First-principles data

With LDA, we obtain for Os in P6_3/mmc ((11-20) plane strained biaxially by +1%) (remark: without LO-TO splitting) a highest phonon wavenumber at q = 0 (without LO–TO splitting) of 210 cm^-1.

Calculations on In6P5As in C222 (-2.4% biaxial strain in the (001) plane, other dimensions held) with r²SCAN (remark: without LO-TO splitting) yield a highest phonon wavenumber at q = 0 (without LO–TO splitting) of 354 cm^-1.

Calculations on CdHgSSe in P3m1 with r²SCAN (remark: without LO-TO splitting) yield a highest phonon wavenumber at q = 0 (without LO–TO splitting) of 255 cm^-1.

Experimentally, ScN (Fm-3m) has a highest zone-centre phonon of 340.7 cm⁻¹ (film, spectroscopic ellipsometry). Calculations on ScN in F-43m (keeping the InN lattice) with PBE (remark: without LO-TO splitting) yield a highest phonon wavenumber at q = 0 (without LO–TO splitting) of 406 cm^-1.

With PET-MAD-S 1.6 (machine-learned potential), we obtain for La5Sn3 in P63/mcm (remark: without LO-TO splitting) a highest phonon wavenumber at q = 0 (without LO–TO splitting) of 131 cm^-1.

Calculations on MgZn5P in P4/mmm with PET-OMat-S (machine-learned potential) (remark: without LO-TO splitting) yield a highest phonon wavenumber at q = 0 (without LO–TO splitting) of 248 cm^-1.

Calculations on Cu2PbSnSe4 in I-4 with PET-OMat-S+D3(BJ) (machine-learned potential) (remark: without LO-TO splitting) yield a highest phonon wavenumber at q = 0 (without LO–TO splitting) of 215 cm^-1.

With SevenNet-l3i5 (machine-learned potential), we obtain for Si5C7 in Cm (remark: without LO-TO splitting) a highest phonon wavenumber at q = 0 (without LO–TO splitting) of 1334 cm^-1.

With PET-OMat-S+D3(BJ) (machine-learned potential), we obtain for Ag2BiPS4 in C2/m (remark: without LO-TO splitting) a highest phonon wavenumber at q = 0 (without LO–TO splitting) of 283 cm^-1.

As measured, unstrained La2O3 (P-3m1) has a highest zone-centre phonon of 408 cm⁻¹ (single crystal, Raman spectroscopy). Calculations on La2O3 in P-3m1 ((10-10) plane strained biaxially by +2.4%) with PET-MAD-S 1.6 (machine-learned potential) (remark: without LO-TO splitting) yield a highest phonon wavenumber at q = 0 (without LO–TO splitting) of 432 cm^-1.

With SevenNet-l3i5 (machine-learned potential), we obtain for Ca3ZnO4 in P4/mmm (remark: without LO-TO splitting) a highest phonon wavenumber at q = 0 (without LO–TO splitting) of 562 cm^-1.

With PET-OMat-S (machine-learned potential), we obtain for CaMnPb2 in I4/mmm (remark: not the ground state; without LO-TO splitting) a highest phonon wavenumber at q = 0 (without LO–TO splitting) of 173 cm^-1.